DFT results

According to GFN1-xTB (tight binding), tetragonal In4P3Bi (I-42m, tetragonal) has a mean atomic volume of 29.9 A^3/atom.
At the DFT (PBE) level, tetragonal ordered Hf0.5Ti0.5N (P4/mmm, tetragonal) (superlattice, 1/1 stacking) shows a heat of formation of -1.72 eV atom⁻¹.
As measured, SiS2 (bulk chain structure of edge-sharing tetrahedra, Ibam) has a highest zone-centre phonon of 630 cm⁻¹ (Raman). According to PET-OMAD-S (machine-learned potential), SiS2 (P3221) (remark: without LO-TO splitting) has a highest-frequency Γ mode without LO–TO splitting of 537 cm-1.
At the DFT-LDA level, trigonal CdBeSSe (P3m1, trigonal) shows a C13 of 46.94 GPa, a C33 of 165.7 GPa, a C44 of 24.13 GPa, a Poisson's ratio (Voigt–Reuss–Hill average) of 0.321, a polycrystalline longitudinal sound velocity of 4.762 km/s and a polycrystalline transverse sound velocity of 2.445 km/s.
At the PET-MAD-S 1.6 (machine-learned potential) level, tetragonal lithium cyanamide (Li2CN2) (I4/mmm, tetragonal) shows a Tr(κL)/3 at 300 K of 14.16 W m-1 K-1, a lattice thermal conductivity perpendicular to the c axis at 300 K of 16.06 W m-1 K-1, a c-axis phonon thermal conductivity κph at T = 300 K of 10.36 W m-1 K-1 and an orientation-averaged phonon thermal conductivity at 300 K for isotopically pure material of 14.43 W m-1 K-1.
At the PBE0@PBE level, CaCN2 (R-3m) shows a theoretical direct band gap of 6.423 eV.
According to PW91+SOC, tetragonal Al3P2Sb (I-4m2, tetragonal) (keeping the Ga3P2Sb lattice) has an orientationally averaged effective hole mass (harmonic average) of 0.271 m_e.
According to DFT (PBEsol), hexagonal ordered W0.25Mo0.75N (P-6m2, hexagonal) has a heat of formation of -0.57 eV atom⁻¹.
As measured, MgS (Fm-3m) has a volume of 17.61 Å³/atom (diffraction). At the DFT (PBEsol) level, cubic magnesium sulfide (MgS) (F-43m, cubic) shows a mean atomic volume of 22.5 A^3/atom.
At the DFT (PBEsol) level, hexagonal NaNbS2 (P6_3/mmc, hexagonal) (-1.5% strain applied along the [0001] axis) shows a me* of 0.56 m_e.
According to PET-OMat-S (machine-learned potential), AlB2-type MgB2 (P6/mmm) (at 20 GPa) has a lowest ω_opt(Γ) (< 0 if imaginary) of 389.7 cm-1.
At the DFT-LDA level, cubic TiOS (P2_13, cubic) (keeping the ZrOS lattice) shows an orientationally averaged effective hole mass (harmonic average) of 0.714 m_e.
At the MS2 level, cubic scandium bromide (ScBr3) (Pm-3m, cubic) (remark: doubtful) shows an orientationally averaged effective hole mass (harmonic average) of 1.356 m_e.
According to DFT (PBE), tetragonal ScInAl2N4 (P4mm, tetragonal) (keeping the ScGaAl2N4 lattice) has a theoretical bandgap energy of 0.25 eV.
At the DFT (PBEsol) level, cubic ordered Zn0.75Hg0.25S (P-43m, cubic) shows a mean atomic volume of 20.7 A^3/atom.
At the DFT (PBE) level, orthorhombic Li2PdO2 (Immm, orthorhombic) (-1.5% strain applied along the [010] axis) shows a me* of 0.81 m_e.